First-principles data

crystal  space group  case  method  remark  result  lab value
shandite-type Ni3Sn2S2  -  -  GGA-PBEsol  -  atomic volume 16 Å³ per atom  volume 16.25 Å³/atom (diffraction)
rhombohedral ZrTaCSi  #160  -  GGA-PBEsol  -  atomic volume 15 Å³ per atom  -
Ba2BiTaO6  I4/m  -1.2% uniaxial strain along [001]  LDA  without LO-TO splitting  highest optical phonon frequency at Γ 796 1/cm  -
trigonal HfZr2N3  #164  ε_biax = -1% in the (0001) plane  GGA-PBEsol  -  atomic volume 12 Å³ per atom  -
tetragonal LaPd2Ge2  #139  +3% uniaxial strain parallel to [100]  GGA-PBEsol  -  density of electronic states g(E) within roughly 0.2 eV on either side of the Fermi level 0.540 states/eV per atom; E(ε) − E(0) 5.654 meV per atom; σ_uniaxial (tensile > 0) 3.449 GPa  -
In2GaAl2P5  Cm  -  GGA-PBE  -  lattice constant a 13.30 angstrom; b-axis lattice constant 4.015 angstrom; c-axis length 9.842 angstrom; theoretical density 3.683 g/cm³; average nearest-neighbor distance 2.419 angstrom; angle β between the conventional lattice vectors a and c 119.4 deg  -
GeSSe  P3m1  -  RPBE+D3  -  Voigt–Reuss–Hill shear modulus 21.94 GPa; Young's modulus (Voigt–Reuss–Hill average) 54.44 GPa; elastic tensor component C11 127.0 GPa; elastic tensor component C12 37.22 GPa; elastic tensor component C13 10.21 GPa; elastic tensor component C33 29.86 GPa  -
trigonal ordered MoSe1.5Te0.5  #156  -  HSE06  -  calculated electronic band gap 1.0 eV  MoSe1.5Te0.5 (alloy, P63/mmc): optical gap 1.42 eV (1 layer, photoluminescence peak)
cubic Ca3Ga  #225  external pressure of 2 GPa  BLYP  -  density of electronic states g(E) within roughly 0.2 eV on either side of the Fermi level 0.725 states/eV per atom; ⟨v_F⟩ 3.542 10⁵ m/s  -
cubic MgAl2  #227  -  GGA-PBE  -  atomic volume 19 Å³ per atom  -
stannite-type Ag2ZnSnS4  -  ε_biax = +1.5% in the (110) plane  optB88-vdW  -  atomic volume 24 Å³ per atom  -
Ni2Si  Fm-3m  -  SevenNet-l3i5 (machine-learned potential)  without LO-TO splitting  highest optical phonon frequency at Γ 335 1/cm  -